Simulation summary

| compound | symmetry | system | experimental value | theory | remark | result |
|---|---|---|---|---|---|---|
| C12H12S4 | P21/c | under 1 GPa pressure | - | rVV10 | - | calculated band gap 1.24 eV |
| AgCuF6 | R-3 | - | - | SevenNet-l3i5 (machine-learned potential) | - | volume 15.2 Å³/atom |
| Y2Ag2MgGa2 | P1 | ordered Cm structure | - | DFT-r2SCAN | - | density of states within about 0.4 eV of the Fermi level 0.531 states/eV per atom; energy relative to the C2/m order 38.22 meV/atom |
| La2GaAl2Pb | P-6m2 | - | - | DFT (LDA) | - | calculated band gap 0.00 eV |
| Hf4Pt4Zn3Cd | P-1 | +2.4% (010) biaxial strain, out-of-plane dimension fixed | - | DFT-r2SCAN | - | density of states within about 0.4 eV of the Fermi level 0.396 states/eV per atom; energy relative to the unstrained cell 22.42 meV/atom; mean in-plane stress, positive in tension 8.229 GPa |
| layered LiNbO2 | - | uniaxial strain ∥ [1-100]: +3% | - | DFT-HSE06 | - | calculated band gap 2.14 eV |
| Au3Cd | I4/mmm | uniaxial strain ∥ [110]: -2% | unstrained Au3Cd (P4/mmm): volume 17.46 Å³/atom (diffraction) | DFT-r2SCAN | - | volume 18.0 Å³/atom |
| NaGaTe2 | P-4m2 | - | - | DFT (LDA) | doubtful: the gap is so narrow that the bands may be crossed or inverted | calculated band gap 0.12 eV |
| Pb2Zn3Se5 | R3m | at 3 GPa | - | DFT-r2SCAN | - | calculated smallest direct gap 1.152 eV |
| 4H-SnS2 | - | uniaxial strain ∥ [11-20]: -1% | unstrained SnS2 (berndtite, P-3m1): density 4.5 g/cm³ (synthetic); unstrained SnS2 (berndtite-4H, P63mc): a = 3.65, c = 11.8 Å | HSE06+D3 | - | lattice constant a 3.646 Å; lattice constant c 12.21 Å; density 4.347 g/cm³; mean distance to the nearest neighbour 2.548 Å; shortest distance from Sn to its first shell of neighbours 2.548 Å; longest distance from Sn to its first shell of neighbours 2.564 Å |
| CuAlO2 | I-42d | - | CuAlO2 (R-3m): volume 10.04 Å³/atom (diffraction) | MACE-MPA-0 (machine-learned potential) | - | volume 11.3 Å³/atom |
| HfTaAl | P63/mmc | - | - | DFT-r2SCAN | - | volume 18.2 Å³/atom |
| Ni7Sn | Fm-3m | at 4.5 GPa | - | SOGGA | - | magnetic moment 0.30 μB/atom |
| InCu5 | P-3m1 | on the lattice of AgCu5 | - | DFT-r2SCAN | - | density of states within about 0.2 eV of the Fermi level 0.259 states/eV per atom |
| Pb2SeS3 | Cmmm | - | - | PET-MAD-S 1.6 (machine-learned potential) | - | bulk modulus 50 GPa |
| Y8ON | C2 | -1.5% equibiaxial strain in (010) | - | AM05 | - | density of states within about 0.2 eV of the Fermi level 1.283 states/eV per atom |
| Ba3Ag2Sb4 | C2/m | - | - | DFT-PBEsol | - | formation energy -0.73 eV/atom |
| CdHg3BeSe5 | Imm2 | - | - | DFT-PBEsol | - | volume 26.1 Å³/atom |
| ScNbNi4Al2 | P-6m2 | - | - | SevenNet-l3i5 (machine-learned potential) | - | elastic constant C44 45.86 GPa; Poisson's ratio (Hill average) 0.355; longitudinal speed of sound in a polycrystal 5.928 km/s; transverse speed of sound in a polycrystal 2.810 km/s; elastic Debye temperature 389.3 K |
| Sr2RuFeO6 | C2/m | uniaxial strain ∥ [100]: +1% | - | DFT-HSE06 | - | calculated band gap 1.49 eV |
| YIrIn | C2/m | - | - | DFT-HSE06 | - | density of states within about 0.2 eV of the Fermi level 0.328 states/eV per atom; shear modulus (Hill average) 36.72 GPa; Young's modulus (Hill average) 96.76 GPa; Poisson's ratio (Hill average) 0.318; longitudinal speed of sound in a polycrystal 3.718 km/s; transverse speed of sound in a polycrystal 1.922 km/s |
| CrSeSO8 | Cm | - | - | rev-vdW-DF2 | - | reflectance at 589 nm 13.62 %; refractive index at 589 nm 2.160; extinction coefficient at 589 nm 0.131; refractive index at 193 nm 1.680; extinction coefficient at 193 nm 0.722 |
| C7H13Cl2N | P212121 | at 0.5 GPa | - | HSE06+D3(BJ) | doubtful: the cell isn't fully relaxed; without LO-TO splitting | highest zone-center phonon 3172 cm-1 |
| ZrV2N | Cmmm | under 10 GPa pressure | - | DFT-r2SCAN | - | lattice constant a 4.512 Å; lattice constant b 7.922 Å; lattice constant c 2.852 Å; density 6.747 g/cm³; mean distance to the nearest neighbour 2.049 Å; shortest distance from Zr to its first shell of neighbours 2.256 Å |
| CsSrSb | P63/mmc | - | - | DFT-r2SCAN | - | elastic constant C13 14.83 GPa; elastic constant C33 32.86 GPa; elastic constant C44 22.82 GPa; Poisson's ratio (Hill average) 0.214; longitudinal speed of sound in a polycrystal 3.152 km/s; transverse speed of sound in a polycrystal 1.900 km/s |
| Hf2CrN | P63/mmc | - | - | PET-OMat-S (machine-learned potential) | not the ground state | volume 15.4 Å³/atom |
| Sb2Te3 | P-3m1 | uniaxial strain ∥ [1-100]: +2% | Sb2Te3 (phase not stated): band gap 0.3 eV (approximate value, p-type) | GW (G0W0@r2SCAN) | doubtful | calculated band gap 0.54 eV |
| Ca2Al3Ga5 | Amm2 | +3% (010) biaxial strain, out-of-plane dimension fixed | - | BLYP | - | calculated band gap 0.00 eV |
| LuS2 | C2/m | - | - | DFT-HSE06 | - | elastic Debye temperature 292.5 K |
| Sc4PSeS2 | P2/m | - | - | PET-OMat-S (machine-learned potential) | without LO-TO splitting | highest zone-center phonon 346 cm-1 |
| CaPdSi | P21/c | - | - | AM05 | - | density of states within about 0.4 eV of the Fermi level 0.397 states/eV per atom |
| SrCaS2O8 | R-3 | +0.8% uniaxial strain along [0001] | - | HSE12 | - | calculated smallest direct gap 8.583 eV |